## Hf2N2S (P-3m1), +2.25% strain along [0001], no Poisson relaxation
PBE0 results
computed Eg: 2.43 eV

## ordered In0.5Al0.5As0.25Sb0.75 (P-4m2)
GAM results
computed Eg: 0.00 eV

## ScCa2BiO6 (R3), +3.38% shear deformation between [0001] and [11-20]
QSGW results
computed Eg: 5.16 eV

## Ge3CO8 (C2)
PBEsol results
computed Eg: 3.85 eV

## KOsF6 (R-3)
MS0 results
computed Eg: 1.73 eV

## Ag2LuGaSe4 (I-4)
PBEsol results
computed Eg: 1.10 eV

## ordered CsAgSe0.5Te0.5 (P4mm), constrained to the Cs2Na2SeTe lattice
r2SCAN results
computed Eg: 1.28 eV

## TaMoAs2 (Imm2), biaxial ε∥ = -1%, (100) plane
HSE06 results
computed Eg: 0.00 eV

## AgAuTe2 (P3m1)
HSE06 results
computed Eg: 0.00 eV

## SnGeBi2Te5 (R3m), +0.8% uniaxial strain parallel to [1-100]
r²SCAN+SOC results
computed Eg: 0.00 eV

## Mg3GeN (Pm-3m)
HSEsol results
computed Eg: 0.00 eV

## Ge5Si (I-4m2)
HSE06 results
computed Eg: 1.05 eV

## Ti4Pt4In2BiSb (I-4), +4.5% uniaxial strain parallel to [110]
HSE06 results
computed Eg: 1.04 eV

## BeZnS2 (R3m)
HSE06 results
computed Eg: 3.90 eV

## CsTlTe (P3m1)
AK13 results
computed Eg: 2.63 eV

## In3P2Sb (I-4m2), under 3 GPa
PBEsol results
remark: doubtful: the gap is so narrow that the bands may be crossed or inverted
computed Eg: 0.10 eV

## CaC2N2Se2 (C2/c)
r²SCAN0 results
computed Eg: 5.08 eV

## CaMgAg2 (C2/m)
LDA results
computed Eg: 0.00 eV

## Ag4ZrTe3S (Cm), constrained to the Ag4TiTe3S lattice
HSE06 results
computed Eg: 2.14 eV

## Ba2SrSb2 (P-3m1)
HSE06 results
computed Eg: 0.65 eV

## Ag2PbO2 (C2/c), biaxial ε∥ = +1.2%, (010) plane
SCAN+rVV10 results
computed Eg: 1.46 eV

## Rb3YCl6 (R-3), constrained to the Rb3YBr6 lattice
r²SCAN+rVV10 results
computed Eg: 5.45 eV

## Lu2O3 (Pnma)
B3LYP+SOC results
computed Eg: 4.78 eV
observed: Lu2O3 (cubic, Ia-3): band gap 5.8 eV

## Cr3WSb8 (P422), biaxial ε∥ = -2.4%, (110) plane
HSE06 results
computed Eg: 0.00 eV

## ordered CdGeP1.5As0.5 (C2)
HISS results
computed Eg: 1.90 eV

## TaSi2 (Cmcm), constrained to the ZrSi2 lattice
HSE06 results
computed Eg: 0.00 eV
observed: unstrained TaSi2 (P6422): band gap 0 eV (a metal, no gap)

## Pt3Au6Zn2Hg (Cmm2)
HSE06 results
computed Eg: 0.00 eV

## ordered Ga0.4Al0.6N (R3m), biaxial ε∥ = -2.4%, (0001) plane
evGW0@r²SCAN results
computed Eg: 4.26 eV
observed: Ga0.4Al0.6N (alloy, P63mc): band gap 5.0 eV (film, 10 K, band-edge photoluminescence peak)

## GeSi5 (I-4m2), -1% uniaxial strain parallel to [110]
HSE12s results
computed Eg: 0.94 eV

## Hf2Cd (I4/mmm), constrained to the Hf2Sb lattice
HSE06 results
computed Eg: 0.00 eV

## LaIrRh (Imma)
HISS results
computed Eg: 0.00 eV

## ordered Zn0.75Cd0.25S0.25Te0.75 (Cm)
HSE06 results
computed Eg: 1.93 eV